Computed values

1. GePdSi in P4/nmm, #129: LDA (remark: doubtful: it includes the strain energy of another functional's geometry) ΔHf 0.02 eV atom⁻¹
2. Nb₂O₈TaV in P2/m, #10: MACE-MPA-0 (machine-learned potential) bulk modulus B0 154 GPa
3. Cd₂MnSeTe₂ in Imm2, #44: PBEsol magnetic moment per atom 0.83 μB/atom
4. LaPb2TaO6 in P4/mmm: WC volume 16.0 Å³/atom
5. In5Sb4As in R3m: PET-MAD-S 1.6 (machine-learned potential) ΔHf -0.25 eV atom⁻¹
6. Pb3CdSe4 in C2/m, -1.5% biaxial strain in the (100) plane: r²SCAN calculated smallest direct gap 1.087 eV
7. AlIn₂N₃ in I4̄m2, #119: HSE06 calculated band gap Eg 1.43 eV
8. HfLi₈O₆ in R3̄, #148: LDA calculated band gap Eg 5.35 eV
9. c-HfO₂: MACE-MPA-0+D3(BJ) (machine-learned potential) volume 10.7 Å³/atom; vs expt.: volume = 11.15 Å³/atom (diffraction)
10. GeMg₂O₆Sn in R3, #146: PBE calculated band gap Eg 2.55 eV
11. ClKSe₃ in R3m, #160: LDA calculated smallest direct gap 0.766 eV
12. BiNaNbO₆Sn in F4̄3m, #216: MACE-MPA-0 (machine-learned potential) (remark: without LO-TO splitting) top zone-centre optical mode 801 1/cm
13. Sc4GaN5 in R-3m: PET-OMAD-S (machine-learned potential) lowest zone-center optical phonon frequency (negative if imaginary) 97.34 1/cm
14. C₄CaZr in P1̄, #2, +2.4% (001) biaxial strain: PBE volume 13.5 Å³/atom
15. CaCu5-type YCu5 in P6/mmm: PBE volume 15.1 Å³/atom; vs expt.: volume = 14.76 Å³/atom (diffraction)
16. Br₃Cl₃CsPtTl in R3m, #160: LDA calculated band gap Eg 1.03 eV